Lattice constant c, by material and method

### Pt8In2P (P4/mmm)
| source | value | notes |
|---|---|---|
| DFT (PBE) | 11.19 Å | calculated |
| r2SCAN meta-GGA | 11.1 Å | calculated |
| expt. | 11.02 Å | tetragonal |

### KAgF4 (I4/mcm)
| source | value | notes |
|---|---|---|
| HSE06 hybrid DFT | 11.6 Å | calculated |
| DFT (PBEsol) | 11.51 Å | calculated |
| expt. | 11.15 Å | KBrF4 type, X-ray powder diffraction |

### CrBO3 (R-3c)
| source | value | notes |
|---|---|---|
| PBE+U | 14.59 Å | calculated |
| r2SCAN meta-GGA | 14.28 Å | calculated |
| DFT (PBEsol) | 14.16 Å | calculated |
| expt. | 14.23 Å | diffraction |

### CuAs2O4 (P42/mbc)
| source | value | notes |
|---|---|---|
| PBE0 | 5.561 Å | calculated |
| r²SCAN+D4 | 5.53 Å | calculated |
| r2SCAN meta-GGA | 5.543 Å | calculated |
| DFT-LDA | 5.506 Å | calculated |
| DFT (PBEsol) | 5.563 Å | calculated |
| expt. | 5.57 Å | trippkeite, single crystal, X-ray diffraction |
| expt. | 5.573 Å | trippkeite |
| expt. | 5.56 Å | diffraction |

### AgAl (R-3m)
| source | value | notes |
|---|---|---|
| DFT (PBEsol) | 26.57 Å | calculated |
| DFT (PBE) | 26.96 Å | calculated |
| expt. | 26.884 Å | diffraction |

### Nb5AlSn2 (I4/mcm)
| source | value | notes |
|---|---|---|
| r2SCAN meta-GGA | 5.173 Å | calculated |
| expt. | 5.225 Å | tetragonal W5Si3-type, 300 K, powder XRD |

### CoSb2O6 (P-31m)
| source | value | notes |
|---|---|---|
| DFT (PBEsol) | 4.407 Å | calculated |
| expt. | 4.552 Å | powder XRD |

### MgPrGa (P-62m)
| source | value | notes |
|---|---|---|
| DFT (PBEsol) | 4.489 Å | calculated |
| expt. | 4.531 Å | diffraction |

### CsVCl3 (P63/mmc)
| source | value | notes |
|---|---|---|
| DFT (PBEsol) | 5.762 Å | calculated |
| expt. | 6.03 Å | hexagonal, CsNiCl3 type |
| expt. | 5.989 Å | diffraction |

### CdCuF4 (I4/mcm)
| source | value | notes |
|---|---|---|
| DFT (PBE) | 10.42 Å | calculated |
| expt. | 10.32 Å | 293 K, diffraction |

### EuIrGe3 (I4mm)
| source | value | notes |
|---|---|---|
| DFT (PBE) | 10.14 Å | calculated |
| vdW-DF-cx | 10 Å | calculated |
| r²SCAN0 | 9.989 Å | calculated |
| HSE06 hybrid DFT | 10.04 Å | calculated |
| BEEF-vdW | 10.16 Å | calculated |
| expt. | 10.041 Å | tetragonal BaNiSn3-type, powder XRD |

### K2Mg(CO3)2 (R-3m)
| source | value | notes |
|---|---|---|
| r2SCAN meta-GGA | 17.17 Å | calculated |
| vdW-DF2 | 17.57 Å | calculated |
| HSE06 hybrid DFT | 17.55 Å | calculated |
| DFT-LDA | 16.56 Å | calculated |
| DFT (PBEsol) | 17.22 Å | calculated |
| expt. | 17.31 Å | 298 K, synchrotron powder XRD |
| expt. | 17.288 Å | single crystal, synchrotron single-crystal XRD |

### CsFe2Sb2 (I4/mmm)
| source | value | notes |
|---|---|---|
| DFT (PBEsol) | 18.59 Å | calculated |
| expt. | 14.838 Å | - |

### Chevrel-phase Mo3S4
| source | value | notes |
|---|---|---|
| r2SCAN meta-GGA | 10.96 Å | calculated |
| expt. | 10.88 Å | α |

### Ca5Si3 (I4/mcm)
| source | value | notes |
|---|---|---|
| DFT (PBEsol) | 14.59 Å | calculated |
| DFT (PBE) | 14.8 Å | calculated |
| expt. | 14.835 Å | - |

### Ba2TbNbO6 (I4/m)
| source | value | notes |
|---|---|---|
| r²SCAN+rVV10 | 8.497 Å | calculated |
| HSE06 hybrid DFT | 8.497 Å | calculated |
| PBE0 | 8.497 Å | calculated |
| DFT (PBE) | 8.576 Å | calculated |
| DFT (PBEsol) | 8.484 Å | calculated |
| expt. | 8.482 Å | diffraction |